According to r2SCAN, zinc-blende BeSe [F-43m] has a Tr(κ_L)/3 at room temperature of 103.1 W m⁻¹ K⁻¹ and an average κ_L at room temperature (isotopically pure) of 249.4 W m⁻¹ K⁻¹.

According to PET-OMat-S (machine-learned potential), GaAl₅N₆ [P3m1] (-2% strain applied along the [0001] axis) has a Tr(κ_L)/3 at room temperature of 121.2 W m⁻¹ K⁻¹, a phonon thermal conductivity κ_ph in the plane normal to c at room temperature of 149.1 W m⁻¹ K⁻¹, a c-axis lattice thermal conductivity at room temperature of 65.37 W m⁻¹ K⁻¹ and an average κ_L at room temperature (isotopically pure) of 125.2 W m⁻¹ K⁻¹.

According to PET-OMAD-S+D3(BJ) (machine-learned potential), ordered In₀.₂₅Ga₀.₇₅N [Amm2] has a Tr(κ_L)/3 at room temperature of 73.78 W m⁻¹ K⁻¹ and an average κ_L at room temperature (isotopically pure) of 80.14 W m⁻¹ K⁻¹. As measured, In0.25Ga0.75N (alloy, P63mc) has a thermal conductivity of 2.8 W/(m K) (film, 608 nm, 295 K, time-domain thermoreflectance).

According to PET-OMAD-S (machine-learned potential), BaMg₂O₃ [Immm] (at p = 2 GPa) has a Tr(κ_L)/3 at room temperature of 9.128 W m⁻¹ K⁻¹ and an average κ_L at room temperature (isotopically pure) of 9.319 W m⁻¹ K⁻¹.

At the r2SCAN level, RbKZn₂F₆ [Fm-3m] shows a Tr(κ_L)/3 at room temperature of 2.834 W m⁻¹ K⁻¹ and an average κ_L at room temperature (isotopically pure) of 2.843 W m⁻¹ K⁻¹.

According to PET-OMAD-S (machine-learned potential), Ga₃SbN₂ [Cmc2₁] has a Tr(κ_L)/3 at room temperature of 14.70 W m⁻¹ K⁻¹ and an average κ_L at room temperature (isotopically pure) of 15.14 W m⁻¹ K⁻¹.

According to PET-OMat-S+D3(BJ) (machine-learned potential), MgGa2SiAs4 [I-42m] (remark: doubtful) has a Tr(κ_L)/3 at room temperature of 17.48 W m⁻¹ K⁻¹, a phonon thermal conductivity κ_ph in the plane normal to c at room temperature of 17.79 W m⁻¹ K⁻¹, a c-axis lattice thermal conductivity at room temperature of 16.87 W m⁻¹ K⁻¹ and an average κ_L at room temperature (isotopically pure) of 17.66 W m⁻¹ K⁻¹.

At the r2SCAN level, pyrite-type ZnS₂ shows a Tr(κ_L)/3 at room temperature of 2.994 W m⁻¹ K⁻¹ and an average κ_L at room temperature (isotopically pure) of 3.010 W m⁻¹ K⁻¹.

According to PET-OMAD-S (machine-learned potential), ordered Ge₀.₅Si₀.₅C [P-4m2] (under biaxial strain of +1.2% in the (001) plane) has a Tr(κ_L)/3 at room temperature of 198.9 W m⁻¹ K⁻¹, a phonon thermal conductivity κ_ph in the plane normal to c at room temperature of 211.7 W m⁻¹ K⁻¹, a c-axis lattice thermal conductivity at room temperature of 173.2 W m⁻¹ K⁻¹ and an average κ_L at room temperature (isotopically pure) of 309.9 W m⁻¹ K⁻¹.

According to PET-OMAD-S (machine-learned potential), GaAl₂N₃ [P-3m1] (strained +1.2% in shear between [0001] and [1-100]) has a Tr(κ_L)/3 at room temperature of 16.78 W m⁻¹ K⁻¹, a phonon thermal conductivity κ_ph in the plane normal to c at room temperature of 17.73 W m⁻¹ K⁻¹, a c-axis lattice thermal conductivity at room temperature of 14.87 W m⁻¹ K⁻¹ and an average κ_L at room temperature (isotopically pure) of 16.89 W m⁻¹ K⁻¹.

According to PET-OMAD-S (machine-learned potential), Cd₂HgS₃ [Imm2] has a Tr(κ_L)/3 at room temperature of 2.361 W m⁻¹ K⁻¹ and an average κ_L at room temperature (isotopically pure) of 2.389 W m⁻¹ K⁻¹.

At the PBEsol level, Cd₆TeSe₅ [P31m] shows a Tr(κ_L)/3 at room temperature of 4.658 W m⁻¹ K⁻¹, a phonon thermal conductivity κ_ph in the plane normal to c at room temperature of 4.536 W m⁻¹ K⁻¹, a c-axis lattice thermal conductivity at room temperature of 4.903 W m⁻¹ K⁻¹ and an average κ_L at room temperature (isotopically pure) of 4.713 W m⁻¹ K⁻¹.

According to PET-MAD-S 1.6 (machine-learned potential), ScGaAl₂N₄ [P4mm] (at p = 6 GPa) has a Tr(κ_L)/3 at room temperature of 10.58 W m⁻¹ K⁻¹, a phonon thermal conductivity κ_ph in the plane normal to c at room temperature of 10.97 W m⁻¹ K⁻¹, a c-axis lattice thermal conductivity at room temperature of 9.789 W m⁻¹ K⁻¹ and an average κ_L at room temperature (isotopically pure) of 10.61 W m⁻¹ K⁻¹.

According to rev-vdW-DF2, GaAlO3 [R3m] (remark: doubtful) has a Tr(κ_L)/3 at room temperature of 6.741 W m⁻¹ K⁻¹, a phonon thermal conductivity κ_ph in the plane normal to c at room temperature of 7.869 W m⁻¹ K⁻¹ and an average κ_L at room temperature (isotopically pure) of 6.760 W m⁻¹ K⁻¹.

At the PBEsol level, zinc-blende GaN shows a Tr(κ_L)/3 at room temperature of 202.1 W m⁻¹ K⁻¹ and an average κ_L at room temperature (isotopically pure) of 280.1 W m⁻¹ K⁻¹. Measurements on GaN (phase not stated) find a thermal conductivity of 2.1 W/(cm K), or 210 W/(m K) (298 K, high-quality single crystal).

At the PET-OMAD-S+D3(BJ) (machine-learned potential) level, Sr₃Al₂O₆ [I4/mmm] (under biaxial strain of -0.8% in the (001) plane) shows a Tr(κ_L)/3 at room temperature of 9.782 W m⁻¹ K⁻¹, a phonon thermal conductivity κ_ph in the plane normal to c at room temperature of 11.32 W m⁻¹ K⁻¹, a c-axis lattice thermal conductivity at room temperature of 6.698 W m⁻¹ K⁻¹ and an average κ_L at room temperature (isotopically pure) of 9.819 W m⁻¹ K⁻¹.

According to PET-OMAD-S+D3(BJ) (machine-learned potential), 2H-WS₂ [P6₃/mmc] (under biaxial strain of -1% in the (0001) plane) has a Tr(κ_L)/3 at room temperature of 131.3 W m⁻¹ K⁻¹, a phonon thermal conductivity κ_ph in the plane normal to c at room temperature of 193.1 W m⁻¹ K⁻¹, a c-axis lattice thermal conductivity at room temperature of 7.545 W m⁻¹ K⁻¹ and an average κ_L at room temperature (isotopically pure) of 171.9 W m⁻¹ K⁻¹. Experiment gives unstrained WS2 (P63/mmc) a thermal conductivity of 53 W/(m K) (bilayer), a thermal conductivity of 124 W/(m K) (in the basal plane, 295 K) and a thermal conductivity of 2.9 W/(m K) (along c, 295 K, frequency-domain thermoreflectance).

At the r2SCAN level, ZnSnP2 [P-4m2] (+1.6% biaxial strain in the (001) plane) shows a Tr(κ_L)/3 at room temperature of 40.60 W m⁻¹ K⁻¹, a phonon thermal conductivity κ_ph in the plane normal to c at room temperature of 42.15 W m⁻¹ K⁻¹, a c-axis lattice thermal conductivity at room temperature of 37.51 W m⁻¹ K⁻¹ and an average κ_L at room temperature (isotopically pure) of 47.63 W m⁻¹ K⁻¹. When unstrained ZnSnP2 (I-42d) is measured, the thermal conductivity is 4.2 W/(m K) (polycrystal, 300 K, flash thermal diffusivity).

At the PET-OMat-S (machine-learned potential) level, zinc-blende CdTe [F-43m] (+2% uniaxial strain along [001]) shows a Tr(κ_L)/3 at room temperature of 5.872 W m⁻¹ K⁻¹, a phonon thermal conductivity κ_ph in the plane normal to c at room temperature of 5.814 W m⁻¹ K⁻¹, a c-axis lattice thermal conductivity at room temperature of 5.987 W m⁻¹ K⁻¹ and an average κ_L at room temperature (isotopically pure) of 5.973 W m⁻¹ K⁻¹. Experimentally, unstrained CdTe (F-43m) has a thermal conductivity of 7.5 W/(m K) (300 K) and a thermal conductivity of 0.06 W/(cm K) (300 K). Experimentally, unstrained CdTe (sphalerite, F-43m) has a thermal conductivity of 5.85 W/(m K) (300 K).

According to PBEsol, quartz (SiO₂) [P3₁21] (remark: doubtful) has a Tr(κ_L)/3 at room temperature of 5.178 W m⁻¹ K⁻¹, a phonon thermal conductivity κ_ph in the plane normal to c at room temperature of 4.072 W m⁻¹ K⁻¹, a c-axis lattice thermal conductivity at room temperature of 7.392 W m⁻¹ K⁻¹ and an average κ_L at room temperature (isotopically pure) of 5.189 W m⁻¹ K⁻¹. In the lab, it shows a thermal conductivity of 9 W/(m K) (quartz, typical rounded value), a thermal conductivity of 6.5 W/(m K) (low quartz, single crystal, in the basal plane, 298 K) and a thermal conductivity of 11.4 W/(m K) (quartz, single crystal, along c, 273 K).

At the r2SCAN level, Ba₂AlNbO₆ [Fm-3m] shows a Tr(κ_L)/3 at room temperature of 8.980 W m⁻¹ K⁻¹ and an average κ_L at room temperature (isotopically pure) of 9.019 W m⁻¹ K⁻¹.

At the PET-OMat-S (machine-learned potential) level, PtS [P4₂/mmc] (-1% strain applied along the [100] axis) shows a Tr(κ_L)/3 at room temperature of 59.14 W m⁻¹ K⁻¹, a phonon thermal conductivity κ_ph in the plane normal to c at room temperature of 58.95 W m⁻¹ K⁻¹, a c-axis lattice thermal conductivity at room temperature of 59.51 W m⁻¹ K⁻¹ and an average κ_L at room temperature (isotopically pure) of 61.78 W m⁻¹ K⁻¹.

At the PET-OMat-S+D3(BJ) (machine-learned potential) level, BeZnS2 [P-4m2] shows a Tr(κ_L)/3 at room temperature of 29.73 W m⁻¹ K⁻¹, a phonon thermal conductivity κ_ph in the plane normal to c at room temperature of 34.15 W m⁻¹ K⁻¹, a c-axis lattice thermal conductivity at room temperature of 20.89 W m⁻¹ K⁻¹ and an average κ_L at room temperature (isotopically pure) of 33.03 W m⁻¹ K⁻¹.

According to PET-OMat-S (machine-learned potential), Al₂BAs₃ [P3m1] has a Tr(κ_L)/3 at room temperature of 28.64 W m⁻¹ K⁻¹, a phonon thermal conductivity κ_ph in the plane normal to c at room temperature of 30.34 W m⁻¹ K⁻¹, a c-axis lattice thermal conductivity at room temperature of 25.26 W m⁻¹ K⁻¹ and an average κ_L at room temperature (isotopically pure) of 28.78 W m⁻¹ K⁻¹.